Formula; Space group; System; Theory; Result; expt.
Ga2CdLi; P2/m, #10; -; r2SCAN+D3(BJ); D(E) averaged from about 0.4 eV below to about 0.4 eV above E_F 0.303 states/eV per atom; -
CsCl-type HgLa; -; hafnium substitutional on lanthanum, 1 out of 16; DFT-PBE; substitutional energy 1.7 eV; -
TiSi2O6; C2; -; DFT-PBEsol; mean atomic volume 15 Å^3/atom; -
Ge7C; P-3m1, #164; boron substitutional on carbon, 16.7% B-doped; LAK; D(E) averaged from about 0.4 eV below to about 0.4 eV above E_F 0.082 states/eV per atom; -
Cu3Au-type AuAg3; -; neutral vacant silver site, Au-rich case, periodic cell with 32 atoms; PET-OMAD-S (machine-learned potential); formation enthalpy 0.9 eV; -
CsI3; Pnma, #62; (001) surface, 10.5 Å thick layer; DFT-PBE; ionization potential (IP) 6.0 eV; -
AlScO3; R3c, #161; (11-20) surface, 10.2 Å thick layer; DFT-PBE; specific surface energy 1.4 J/m²; -
wolframite-type TaScO4; P2/c, #13; -; DFT-r2SCAN; "length of lattice vector a 4.816 Å; length of lattice vector b 5.703 Å; c lattice constant 5.125 Å; density 6.842 g/cc; mean distance to the closest neighbouring atom 1.957 Å; lattice parameter β (conventional cell) 91.43 deg"; -
zinc-blende CdS; F-43m, #216; -; Stillinger-Weber (force field); mean atomic volume 25 Å^3/atom; volume 24.81 Å³/atom (diffraction)
InSb3Se3Te3; Cm; -; PBE+D3(BJ); mean atomic volume 29 Å^3/atom; -
PbBr2; Cmce, #64; two-dimensional crystal, thickness of 2 layers; rev-vdW-DF2; ionization potential (IP) 7.1 eV; -
GeSb2Se2Te2; R-3m, #166; -; DFT-r2SCAN; heat of formation 0.0 eV atom⁻¹; -
BiSbTe3; R3m, #160; -; PET-OMat-S+D3(BJ) (machine-learned potential); mean atomic volume 33 Å^3/atom; -
Sn3S5Se; P3m1, #156; chlorine substitutional on sulfur (site 3 of 5), 20% Cl-doped; PBE+D3(BJ); "length of lattice vector a 3.734 Å; c lattice constant 17.77 Å; average distance from the dopant site to its 3 nearest neighbors 2.831 Å; lattice volume change on a per-atom basis 3.588 %"; -
In3Ga2As5; Cm; (11-20) surface, 6.3 Å film; WC; conduction band minimum below the vacuum level 4.5 eV; -
CeMo2CSi2; Cmmm; Lu substituting for Ce, under +1% of biaxial strain in the (110) plane (on the ordered crystal's own axes), 1 in 4; DFT-PBEsol; "length of lattice vector a 5.851 Å; length of lattice vector b 5.974 Å; c lattice constant 5.351 Å; average distance from the dopant site to its 2 nearest neighbors 2.586 Å; lattice volume change on a per-atom basis -0.313 %"; -